Direct gap, by material and method

TaIrSn (F-43m): measured: 2.4 eV (smallest direct gap, powder, diffuse reflectance) | calculated: r2SCAN 1.86 eV; PBE0 3.00 eV; PBEsol 1.54 eV
HfSe2 (P-3m1): measured: 2.02 eV (smallest direct gap, 1T, reflectivity) | calculated: HSE06+D3 2.06 eV; PBE 1.48 eV; QSGW with the vertex 2.30 eV
ferroelectric LiNbO3: measured: 3.9 eV (smallest direct gap, single crystal, 298 K, direct transition) | calculated: GW (G0W0 from PBE) 5.04 eV; PBE0 5.95 eV; GW (G0W0 from HSE06) 5.64 eV
ZnIn2Se4 (I-4): measured: 1.82 eV (smallest direct gap, thiogallate, 300 K, optical) | calculated: r2SCAN 1.49 eV; GW (G0W0 from r2SCAN) 2.22 eV; mBJ 1.93 eV
demicheleite-(I) (BiSI) (Pnma): measured: 1.63 eV (smallest direct gap, room-temperature photoluminescence peak) | calculated: PBE 1.76 eV; LDA 1.62 eV; r2SCAN 2.19 eV
Sb2S3 (Pnma): measured: 1.72 eV (smallest direct gap, single crystal, direct, optical absorption) | calculated: HSE06 1.73 eV; PBE 1.22 eV; PBE0 2.47 eV
P-phase NaNbO3 (Pbcm): measured: 4.45 eV (smallest direct gap, 295 K, spectroscopic ellipsometry) | calculated: PBEsol 2.33 eV; LDA 2.41 eV; B3LYP 4.23 eV
LuN (Fm-3m): measured: 1.55 eV (smallest direct gap, optical absorption edge) | calculated: r2SCAN 0.89 eV; PBE0 2.28 eV; GW (G0W0 from HSE06) 1.87 eV